Simulation summary

Experiment gives unstrained BN (P63/mmc) a = 2.504, c = 6.66 Å. Experiment gives unstrained BN (hexagonal, P63/mmc) a density of 2.27 g/cm³ (ceramic, sintered). Calculations on h-BN in P63/mmc (-1% biaxial strain in the (0001) plane) with rev-vdW-DF2 yield a unit-cell parameter a of 2.487 Å, a unit-cell edge length c of 6.574 Å, a volumetric mass density of 2.341 g/cm3, an average nearest-neighbor distance of 1.436 Å, a shortest bond length from B to its first coordination sphere of 1.436 Å and a longest B bond length in the first coordination shell of 1.436 Å.
With Stillinger-Weber (force field), we obtain for Zn2Hg2SeTe3 in Pm, no. 6 (remark: without LO-TO splitting) a top zone-centre optical mode of 282 cm-1.
With PBE, we obtain for ordered Sn1.5Ge1.5N4 in R3, no. 146 ((0001) plane strained biaxially by +1.6%, remaining dimensions unchanged) (remark: doubtful: the gap is so narrow that the bands may be crossed or inverted) a theoretical min. direct gap of 0.199 eV.
Calculations on NaGaS2 in I4/mcm, no. 140 with r2SCAN yield an atomic volume of 20.2 Å³/atom.
Measurements on MnZn13 (C2/m) find a = 13.483, b = 7.663, c = 5.134 Å (on the paper's own axes). With PBEsol, we obtain for MnZn13 in C2/m, no. 12 a volumetric mass density of 7.656 g/cm3, an average nearest-neighbor distance of 2.535 Å, a unit-cell parameter a of 10.51 Å, a length of lattice vector b of 7.519 Å, a unit-cell edge length c of 5.063 Å and a ∠(a, c) of the conventional cell of 101.0 deg.
Calculations on an isolated sheet of ordered In0.5Ga0.5Se (+4% equibiaxial in-plane strain) with PBEsol yield a theoretical min. direct gap of 1.090 eV.
Experiment gives TiFe2 (P63/mmc) a volume of 13.00 Å³/atom (diffraction). With SevenNet-l3i5 (machine-learned potential), we obtain for C14 Laves phase TiFe2 in P63/mmc an atomic volume of 12.6 Å³/atom.
Calculations on Mn3GaN in Pm-3m, no. 221 with SevenNet-0 (machine-learned potential) yield a formation energy per atom of -0.33 eV/atom.